Within LAK, Te_{P} (site 4 of 6) in ordered AlP0.75As0.25 (space group No. 160) (with 16.7% tellurium) (remark: doubtful: the moment doesn't fit the electron count, so bands are partly filled on this k-mesh) is found to have a total spin magnetic moment of the cell of 0.511 Bohr magnetons and a largest local spin magnetic moment μ_spin of 0.040 Bohr magnetons.
Within DFT-PBE, Ag_{Mg} in VMgAs2 (space group No. 194) (1 in every 8 substituted) is found to have a density of states within about 0.4 eV of the Fermi energy of 0.428 states/eV per atom, a spin polarization around the Fermi energy of -7.07 %, a total spin magnetic moment of the cell of 6.8 Bohr magnetons and a largest local spin magnetic moment μ_spin of 0.874 Bohr magnetons.
Within DFT-PBE, Y3SeS2 (space group No. 71) (remark: doubtful: it includes the strain energy of another functional's geometry) is found to have an YS–YSe mixing energy (Fm-3m endmembers as reference) of 7.692 meV per atom.
Within PBE+D3(BJ), a (11-20)-oriented InAgSTe surface (space group No. 160) (4.0 Å thick) (remark: doubtful: it includes the strain energy of another functional's geometry) is found to have a surface energy of 0.37 J m-2.
B_{C} in niobium indium carbide MAX phase (1 in every 8 substituted) was studied in DFT-r2SCAN, where its lattice parameter along the a axis equals 3.191 Å, its lattice constant c equals 14.43 Å, its ⟨dNN⟩ (dopant site, 6-fold coordination) equals 2.221 Å and its ΔV/V (per-atom volumes) equals 0.483 %.
A film with its surfaces parallel to the (001) planes of Cu (copper) (thickness ≈ 7 Å, Sn substituted for the outermost Cu) was studied in PBE+D3(BJ), where its density of states within about 0.2 eV of the Fermi energy equals 0.280 states/eV per atom.
Within DFT-PBEsol, WAl12 (space group Im-3) is found to have a density of states within about 0.4 eV of the Fermi energy of 0.322 states/eV per atom.
Within PBE+D3, the (001) surface of rock-salt SiC (space group Fm-3m) (12.2 Å film) is found to have a work function φ of 4.51 eV. Experimentally, SiC (4H, P63mc) has a work function of 4.5 eV.
A neutral In vacancy in double perovskite Cs2AgInBr6 (space group Fm-3m) (40-atom cell, from the pure elements) was studied in DFT-r2SCAN (remark: doubtful), where its E_form equals 4.53 eV.
Si (space group C2/m) was studied in Tersoff (force field), where its atomic volume equals 21.0 Å^3/atom. Experimentally, Si (Fd-3m) has a volume of 20.02 Å³/atom (diffraction).
Within r2SCAN+rVV10, a sheet of HfSe2 is found to have an ionization potential of 5.93 eV.
Within DFT (LDA), the (0001) surface of Rh2O3 (rhodium sesquioxide) (space group No. 167) (4.7 Å thick) is found to have a work function φ of 5.45 eV.
Within DFT-PBEsol, the (010) surface of monoclinic CuF2 (space group P21/c) (9.3 Å film) is found to have a surface energy of 0.53 J m-2.
Within DFT (LDA), Te_{Sb} (next to 1 Ga and 3 In) in InGa2AsSb2 (space group No. 156) (1 in every 8 substituted) is found to have a density of states within about 0.4 eV of the Fermi energy of 0.129 states/eV per atom.
V_{Ti}^× in ordered TiSi0.5Ge0.5O4 (space group No. 71) (36-atom simulation cell) was studied in HSEsol, where its calculated largest Eg near the Fermi energy equals 1.701 eV, its calculated ε(lowest unoccupied) − ε(highest occupied) equals 0.000 eV, its total spin magnetic moment of the cell equals 4 Bohr magnetons and its largest local spin magnetic moment μ_spin equals 0.705 Bohr magnetons.
Within DFT-PBEsol, a neutral Al vacancy (10-fold site) in BaFe2Al9 (space group P6/mmm) (24-atom cell) is found to have a density of states within about 0.4 eV of the Fermi energy of 0.538 states/eV per atom.
Within DFT-PBEsol, Ni_{Li} (site 3 of 3) in Li4H8O4Br3Cl (space group No. 6) (with 25% nickel) is found to have a total spin magnetic moment of the cell of 1 Bohr magnetons and a largest local spin magnetic moment μ_spin of 0.893 Bohr magnetons.
A neutral Si vacancy in Ge3SiO8 (space group P2/m) (48-atom cell, from the pure elements) was studied in PET-OMat-S+D3(BJ) (machine-learned potential), where its E_form equals 14.14 eV.
Nb4As3P (space group C2) was studied in DFT-PBEsol, where its average nearest-neighbor distance around P (CN = 6) equals 2.564 Å and its average nearest-neighbor distance around As (CN = 6) equals 2.594 Å.
ordered Sr0.5Ca0.5Au2O4 (space group No. 82) was studied in MACE-MPA-0 (machine-learned potential), where its bulk elastic modulus equals 88 GPa.
Li_{i}^× in MnMoO4 (manganese(II) molybdate) (space group No. 13) (relative to the pure elements, supercell of 24 atoms) was studied in DFT-PBE (remark: not the ground state; doubtful: it includes the strain energy of another functional's geometry), where its E_form equals -1.40 eV.
Within DFT-PBEsol, a film with its surfaces parallel to the (11-20) planes of ordered Ga0.5Al0.5N (thickness ≈ 8 Å, In substituted for the outermost Ga) is found to have an electron affinity (EA) of 3.90 eV.
I_{Se} (site 3 of 5) in ordered WSe1.25Te0.75 (space group No. 156) (with 20% iodine) was studied in DFT-r2SCAN (remark: doubtful), where its total spin magnetic moment of the cell equals 0.161 Bohr magnetons and its largest local spin magnetic moment μ_spin equals 0.103 Bohr magnetons.
Cd_{In} in AlInO3 (space group No. 155) (1 in every 8 substituted) was studied in PET-OMat-S (machine-learned potential), where its substitution energy equals 2.13 eV.
Li2SeO4 (space group P21/c) was studied in PBE+D3 (remark: doubtful: it includes the strain energy of another functional's geometry), where its enthalpy of formation equals -1.52 eV atom⁻¹. When Li2SeO4 (R-3) is measured, the formation enthalpy is -1127.7 kJ/mol, or -1.6697 eV/atom (single crystal, 298.15 K, solution calorimetry).
Within r2SCAN+rVV10, Pt_{Li} in LiRbSe (space group No. 129) (1 in every 8 substituted) is found to have a calculated largest Eg near the Fermi energy of 0.725 eV and a calculated ε(lowest unoccupied) − ε(highest occupied) of 0.278 eV.
Within DFT-PBE, a (010)-oriented ZrWSi2 surface (space group No. 26) (10.0 Å thick) is found to have a mean nearest-neighbour distance of 2.523 Å, an extent of the slab's atomic coordinates along the surface normal of 8.915 Å and a minimum distance between any two atoms of 2.400 Å.
Within PBE+D3(BJ), ordered In0.5Ga0.5Sb0.5As0.5 (space group No. 160) (remark: doubtful: it includes the strain energy of another functional's geometry) is found to have an enthalpy of formation of -0.14 eV atom⁻¹.
Within AM05, ZrSnO4 (space group Pmma) is found to have a me* of 0.98 m_e.
Ni2Pd3PtSi3 (space group No. 38) was studied in DFT-r2SCAN, where its enthalpy of formation equals -0.65 eV atom⁻¹.
V_{N}^× in Ta3CN2 (space group No. 155) (24-atom simulation cell) was studied in DFT-r2SCAN, where its density of states within about 0.4 eV of the Fermi energy equals 0.413 states/eV per atom.
A neutral P-on-Sb antisite in In4P3Sb (space group I-42m) (32-atom cell) was studied in DFT-PBEsol, where its average displacement of first-nearest-neighbor atoms away from the defect site equals -0.178 Å and its maximum change in position of a host atom equals 0.180 Å.